Calculations on Ti3Cu2Pd (space group P4/mmm) with r2SCAN-L yield a DOS near E_F (about ±0.2 eV) of 1.360 states/eV per atom.
With TM, we obtain for Zr3Ti6CN2 (space group C2/m, no. 12) (+2.4% biaxial (001) strain at constant perpendicular cell length) a calculated band-gap energy of 0.00 eV.
Calculations on LiNbPtZn (space group F-43m) with DFT (PBEsol) (remark: without LO-TO splitting) yield a highest phonon wavenumber at q = 0 (without LO–TO splitting) of 417 cm-1.
With DFT (LDA), we obtain for MoSi4C5 (space group P3m1, no. 156) a cell volume per atom of 10.6 Å3/atom.
With DFT (r2SCAN), we obtain for Sr4Sn2SiGe3 (space group Cm, no. 8) a calculated band-gap energy of 0.00 eV.
Calculations on SrSnF6 (space group Fm-3m) with DFT (r2SCAN) yield a one-third of the trace of the high-frequency dielectric tensor of 1.788, an orientationally averaged refractive index in the long-wavelength limit of 1.337 and a n_e − n_o of 0.000.
As measured, CuInS2 (I-42d) has a volume of 21.04 Å³/atom (diffraction). With BEEF-vdW, we obtain for CuAu-ordered CuInS2 (space group P-4m2) a cell volume per atom of 22.3 Å3/atom.
Calculations on AgNi2AlO4 (space group I-42m, no. 121) (ε_biax = +2.4% in the (110) plane) with PBEsol+DMFT yield a largest screened d-shell local moment in the paramagnetic phase of 1.890 Bohr magnetons and a maximum equal-time d-shell moment of 1.923 Bohr magnetons.